First-principles data

When an isolated sheet of orthorhombic Mg$_{3}$Sn$_{5}$O$_{8}$ (No. 35) (1 layer) is calculated with HSE06+D3, the computed minimum direct band gap is 2.884 eV.
We ran TASK on orthorhombic LaPSe (No. 62) and found that its computed minimum direct band gap is 0.208 eV.
When a sheet of Pt3TeS5 (Cm) (1 layer) is calculated with LDA, the computed minimum direct band gap is 1.253 eV.
When the tetragonal Mg$_{5}$STe$_{4}$ (1 0 0) surface (No. 119) (6.7 Å film) is calculated with HSEsol (remark: doubtful: the cells may differ in a second way, such as a distortion that only some of them made, so their differences needn't come from the stated change), the computed minimum direct band gap is 2.887 eV.
When the (010) surface of InAl3P2As2 (Cm) (4.0 Å film) is calculated with r2SCAN+D3(BJ), the computed minimum direct band gap is 2.501 eV.
We ran r2SCAN+rVV10 on an isolated sheet of monoclinic SnPtSe$_{4}$ (No. 12) (3 layers) and found that its computed minimum direct band gap is 0.990 eV.
When the (11-20) surface of Ba2Zn2O2SeTe (P3m1) (8.4 Å film) is calculated with r²SCAN, the computed minimum direct band gap is 2.645 eV.
We ran N12-SX on the monoclinic InAl$_{3}$P$_{3}$As (0 1 0) surface (No. 8) (6.0 Å film) and found that its computed minimum direct band gap is 1.050 eV.
We ran GGA-PBEsol on hexagonal ScGaO$_{3}$ (No. 194) and found that its computed minimum direct band gap is 2.180 eV.
When monoclinic RbAg$_{3}$Te$_{2}$ (No. 12) is calculated with HISS+SOC, the computed minimum direct band gap is 1.091 eV.
When monoclinic SnI$_{2}$O$_{6}$F$_{2}$ (No. 4) is calculated with r2SCAN+SOC, the computed minimum direct band gap is 4.124 eV. In the lab, it shows a band gap of 4.08 eV.
We ran optB86b-vdW on an isolated sheet of rhombohedral GeSbTe$_{3}$ (No. 148) (2 layers) and found that its computed minimum direct band gap is 0.783 eV.
We ran HSEsol+SOC on the hexagonal Sc$_{2}$PBi (11$\bar{2}$0) surface (No. 194) (3.8 Å film) and found that its computed minimum direct band gap is 1.173 eV.
When tetragonal TlAlPo$_{2}$ (No. 140) is calculated with HSE12, the computed minimum direct band gap is 0.558 eV.
We ran GGA-PBEsol on the tetragonal RbNbAsO$_{5}$Cl (1 0 0) surface (No. 129) (10.0 Å film) and found that its computed minimum direct band gap is 3.087 eV.
When the monoclinic ScSe$_{2}$ (0 0 1) surface (No. 12) (20.9 Å film) is calculated with HSE, the computed minimum direct band gap is 1.894 eV.